Simulation summary

Crystal; Symmetry; System; Theory; Remark; Result; experiment
Sr4SnPbS6; C2; -; BLYP; doubtful; m_e* 0.72 m₀; -
Ga3PtSn2Y3 (10-10) surface; P-62m, hexagonal; 12.5 Å slab; r²SCAN; -; surface energy per unit area 0.72 J/m2; -
Ti8C3N4; C2/m; neutral Ti vacancy (next to 3 C and 2 N), 30-atom cell; r2SCAN+D3(BJ)-ATM; -; DOS within ~0.4 eV of E_F 0.302 states/eV per atom; -
CoIrTa4; P4/mcc, tetragonal; -; GGA-PBEsol; -; "DOS within ~0.4 eV of E_F 0.867 states/eV per atom; G_VRH 84.51 GPa; aggregate Young's modulus Y (VRH) 227.7 GPa; C11 370.6 GPa; C12 209.8 GPa; C13 161.5 GPa"; -
Ag11CuSn3Sb; Pmm2; -; r²SCAN; -; "cell parameter a 4.802 Å; length of lattice vector b 11.88 Å; lattice parameter c 5.216 Å"; -
NbRh5; -; (100) film, about 8 Å thick, with Ta for the outermost Nb; GGA-PBEsol; -; work function 4.92 eV; -
lead sulfide (11-20) surface; P63/mmc, hexagonal; 6.1 Å slab; GGA-PBEsol; -; surface energy per unit area 0.58 J/m2; -
As3GaIn5P3; Pm, monoclinic; cadmium incorporated on the indium sublattice (site 2 of 5), substitution level 1/10; r2SCAN+rVV10; doubtful; "net spin magnetic moment per cell 0.394 μB; max. atomic spin moment m_s 0.066 μB"; -
AsCa2NZn; P4/mmm, tetragonal; tin incorporated on the arsenic sublattice, substitution level 1/6; BEEF-vdW; -; DOS within ~0.4 eV of E_F 0.132 states/eV per atom; -
Au4MnY; -; (110) slab, ca. 8 Å thick, outermost gold exchanged for palladium; r²SCAN; -; work function 3.85 eV; -
Ag3As2Ca3Sb; P31m, trigonal; neutral silver on the arsenic site, 27-atom host supercell, chemical potentials taken from the elemental phases; vdW-DF3-opt1; doubtful: it includes the strain energy of another functional's geometry; formation enthalpy 2.56 eV; -
AsIn3SSe2 (100) surface; Pmn21, orthorhombic; 8.2 Å slab; BEEF-vdW; -; electron affinity χ 4.69 eV; -
AgHg3SbO6; R-3c; -; r²SCAN; -; "cell parameter a 9.656 Å; lattice parameter c 12.59 Å; ρ 9.091 g/cc; mean NN distance 2.066 Å; average distance d_avg from Sb to the 6 nearest atoms 2.003 Å"; a = 9.627, c = 12.601 Å (293 K, diffraction)
NiO6Sr2Te; I4/m, tetragonal; neutral strontium-site vacancy, 30-atom host supercell, chemical potentials taken from the elemental phases; r²SCAN; "not the ground state; doubtful: two programs disagree under PBEsol"; formation enthalpy 9.69 eV; -
AlN6Sc4Y; Pmm2, orthorhombic; -; r²SCAN; -; "calculated widest band gap in the vicinity of the Fermi level 0.566 eV; calculated HOMO-LUMO gap 0.566 eV"; -
Cd5S3Te2; R3m; -; Stillinger-Weber (force field); -; lowest ω_opt(Γ) (< 0 if imaginary) 38.72 cm⁻¹; -
BiLaO4; C2/c, monoclinic; -; MACE-MPA-0 (machine-learned potential); -; "G_VRH 47.79 GPa; aggregate Young's modulus Y (VRH) 125.0 GPa; ν_VRH 0.308; longitudinal sound velocity v_l (polycrystalline) 4.801 km s⁻¹; transverse wave speed c_T in a polycrystalline solid 2.529 km s⁻¹; Θ_D (elastic) 339.4 K"; -
BBaPRu2; I4mm, tetragonal; -; HSE; -; calculated band-gap energy 0.00 eV; -
Ga2GeS (110) surface; I-42d, tetragonal; 15.8 Å slab; GGA-PBEsol; -; surface energy per unit area 0.64 J/m2; -
GeMgO8Si2Zn; Cm, monoclinic; -; WC; -; calculated band-gap energy 2.47 eV; -
Pt4NiAu; P4/mmm; neutral Pt vacancy (next to 4 Ni and 8 Pt), 24-atom cell, from the pure elements; OFR2; doubtful: it includes the strain energy of another functional's geometry; formation enthalpy 1.49 eV; -
AlCu4Ga3O8; P2/m, monoclinic; -; HSE; -; "calculated widest band gap in the vicinity of the Fermi level 2.721 eV; calculated HOMO-LUMO gap 2.721 eV"; -
Cl6GeScTl (11-20) surface; P312, trigonal; 13.4 Å slab; GGA-PBEsol; -; electron affinity χ 3.58 eV; -
Hf2N2Ti; C2/m, monoclinic; -; r²SCAN; -; bulk modulus K 218 GPa; -